DFT results

r2SCAN meta-GGA predicts that the (01-2) surface of Be8Cd8Si16As31P (P1) (remark: may be polar) has a surface energy of 0.81 J/m².

r²SCAN+rVV10 gives monoclinic Ca$_{6}$Cd$_{2}$O (C2/m) a density of 3.23 g/cm³, an energy above competing phases of 47 meV/atom, a cohesive energy of 2.94 eV/atom and a states at Fermi level of 0.63 per eV per atom.

r2SCAN meta-GGA gives HfTi2N (Cmmm) a theoretical band gap of 0.00 eV.

HSE06 hybrid DFT predicts that tetragonal Sr$_{4}$CdO$_{5}$ (I4/m) has a theoretical least direct gap of 3.87 eV.

r2SCAN meta-GGA predicts that neutral V$_{\mathrm{O}}$ in tetragonal Ba$_{2}$NiScAsO$_{3}$ (P4/nmm) (O-rich growth conditions) has a defect formation energy of 6.04 eV.

r²SCAN+rVV10 (on a learned potential's structures, which DFT didn't relax again where its forces were small, with any size correction from that potential's own relaxations) gives monoclinic CdSnBr$_{4}$ (C2/m) (remark: here with no correction for the supercell's size) a migration barrier for Br by vacancies along the easiest path of 0.399 eV.

r2SCAN meta-GGA gives Heusler Au$_{2}$HfIn a bulk modulus of 145 GPa.

r²SCAN+rVV10 predicts that orthorhombic Y$_{2}$CuGe$_{3}$ (Fmmm) has a volume of 19.6 Å³ per atom.

r2SCAN meta-GGA predicts that orthorhombic Sc$_{6}$Co$_{5}$Ru (Immm) has a volume of 15.6 Å³ per atom.

r2SCAN meta-GGA predicts that La4Ni2Ru (I-42d) has a density of 7.29 g/cm³, an energy above competing phases of 43 meV/atom, a cohesive energy of 4.72 eV/atom and a states at Fermi level of 0.30 per eV per atom.

r2SCAN meta-GGA gives cubic TiMnFe$_{4}$(211) surface (F$\bar{4}$3m) a surface energy of 2.41 J/m².

r2SCAN meta-GGA predicts that cubic Dy$_{2}$CdS$_{4}$ (Fd$\bar{3}$m) has a volume of 25.3 Å³ per atom.

r2SCAN meta-GGA predicts that tetragonal TiV$_{2}$N (P4/nmm) has a bulk modulus of 200 GPa.

r2SCAN meta-GGA predicts that hexagonal Ti$_{2}$Si (P6$_{3}$/mmc) (remark: the magnetic order is undecided) has a net moment of 0.00 μB per atom.

r2SCAN meta-GGA gives tetragonal NdAlGe (I4$_{1}$md) (remark: 4f moments left out) a net moment of 0.00 μB per atom. Experimentally, it has a saturation moment per atom of 0.9367 μB (tetragonal LaPtSi type, 1.8 K, high-field magnetisation).

r2SCAN meta-GGA predicts that rhombohedral Al$_{6}$C$_{3}$N$_{2}$ (R$\bar{3}$m) has an energy of formation of -0.68 eV per atom.